Calculated properties

We ran PBEsol+D3 on SrAl₂P₂ (space group P6₃/mmc) (remark: without LO-TO splitting) and found that its ω_max(Γ) is 442 1/cm.
When HfWS2Se2 (space group P-3m1) is calculated with rVV10 (remark: without LO-TO splitting), the ω_max(Γ) is 331 1/cm.
We ran SevenNet-0+D3(BJ) (machine-learned potential) on Cs₂SrBe₂F₈ (space group R-3m) (remark: without LO-TO splitting) and found that its ω_max(Γ) is 852 1/cm.
When BePb₃S₄ (space group P-43m) is calculated with PET-MAD-S 1.6 (machine-learned potential) (remark: without LO-TO splitting), the ω_max(Γ) is 370 1/cm.
When PtPd₂Cu₆ (space group C2/m) is calculated with MACE-MPA-0 (machine-learned potential) (remark: without LO-TO splitting), the ω_max(Γ) is 214 1/cm.
We ran SevenNet-l3i5 (machine-learned potential) on Ga₆P₂AsSb₃ (space group P3m1) (remark: without LO-TO splitting) and found that its ω_max(Γ) is 326 1/cm.
We ran PET-MAD-S 1.6 (machine-learned potential) on Sr₂PdLiAs₂ (space group P-6m2) (remark: without LO-TO splitting) and found that its ω_max(Γ) is 407 1/cm.
We ran PET-OMat-S (machine-learned potential) on Hf₃Zr₃Ge₂Si (space group P-62m) (remark: without LO-TO splitting) and found that its ω_max(Γ) is 411 1/cm.
When Sc₂GeTe₄ (space group Fd-3m) is calculated with DFT (PBEsol) (remark: without LO-TO splitting), the ω_max(Γ) is 234 1/cm.
We ran DFT (PBEsol) on La₃CuO₆ (space group P2/m) (remark: without LO-TO splitting) and found that its ω_max(Γ) is 603 1/cm.
We ran PET-OMat-S (machine-learned potential) on AgPS (space group Pnma) (remark: without LO-TO splitting) and found that its ω_max(Γ) is 496 1/cm.
When COS (space group R3m) is calculated with rVV10 (remark: without LO-TO splitting), the ω_max(Γ) is 1962 1/cm. As measured, COS (R3m) has a highest zone-centre phonon of 2004 cm⁻¹ (film, 65 K, infrared transmission at normal incidence).
When Ca₂HfO₄ (space group I4/mmm) is calculated with SevenNet-l3i5 (machine-learned potential) (remark: without LO-TO splitting), the ω_max(Γ) is 642 1/cm.
When Cu₂TiF₆ (space group P-31m) is calculated with PET-MAD-S 1.6+D3(BJ) (machine-learned potential) (remark: without LO-TO splitting), the ω_max(Γ) is 520 1/cm.
We ran EAM (force field) on Ti₃Mo (space group Imma) (remark: doubtful: it relaxed to a cell whose proportions differ from the given one's by over 8%; without LO-TO splitting) and found that its ω_max(Γ) is 320 1/cm.
We ran SevenNet-l3i5 (machine-learned potential) on MnMoRh2 (space group P4/mmm) (remark: not the ground state; without LO-TO splitting) and found that its ω_max(Γ) is 248 1/cm.